Simulation summary

Compound & Space group & lab value & Theory & Formation energy [eV per atom] \\
\hline
Be3PoTe2 & No. 156 & - & r²SCAN+rVV10 & -0.34 \\
LuNi2Cu2Al & Cmmm & - & r2SCAN meta-GGA & -0.41 \\
thallous phosphate & No. 173 & - & r2SCAN meta-GGA & -1.68 \\
In3Li2Ge3 & No. 156 & - & r2SCAN meta-GGA & -0.21 \\
Ga3GeAs3 & No. 146 & - & r2SCAN meta-GGA & -0.35 \\
3R-calcium disilicide & - & CaSi2 (6-layer polytype, R-3m): formation enthalpy = -113.4 kJ/mol (powder, 298 K, Knudsen effusion mass spectrometry and microbalance) & rev-vdW-DF2 & -0.42 \\
Pd20Pm3As6 & No. 225 & - & r2SCAN meta-GGA & -0.64 \\
Mn19Co4S14 & No. 38 & - & r2SCAN meta-GGA & -0.85 \\
IrAlTeO6 & No. 102 & - & HSE06 hybrid DFT & -1.50 \\
Cu4Pd5Sm & No. 65 & - & r2SCAN meta-GGA & -0.38 \\
NiFe3Na4As4 & No. 111 & - & r2SCAN meta-GGA & -0.41 \\
WTa2ZrTl2O11 & No. 15 & - & r2SCAN meta-GGA & -2.65 \\
Nb12Zr2Sc & No. 139 & - & r2SCAN meta-GGA & 0.03 \\
chromium tetraboride & No. 71 & - & r2SCAN meta-GGA & -0.26 \\
Bi2ZnCdLi2 & No. 115 & - & r²SCAN+rVV10 & -0.28 \\
palladium(II) selenide & No. 84 & - & HSE06 hybrid DFT & -0.50 \\
ZrTeSe2 & No. 2 & - & r²SCAN+rVV10 & -1.13 \\
In4Ag2Se7 & No. 5 & - & r2SCAN meta-GGA & -0.59 \\
Co2CaO4 & No. 11 & - & r²SCAN+rVV10 & -1.99 \\
Be11Zn2S12 & No. 15 & - & r2SCAN meta-GGA & -1.11 \\
ZnCdSi2As4 & No. 121 & - & r2SCAN meta-GGA & -0.16 \\
HfScN2 & No. 129 & - & r2SCAN meta-GGA & -2.09 \\
IrPTe & No. 198 & - & r2SCAN meta-GGA & -0.58 \\
TlAsS2 & No. 9 & - & r2SCAN meta-GGA & -0.29 \\